C6H16N6O6 (P21/c): theory against experiment

Volume. Calculations give 8.23 Å³/atom with r2SCAN+rVV10. Experiment gives 8.92 Å³/atom (diffraction).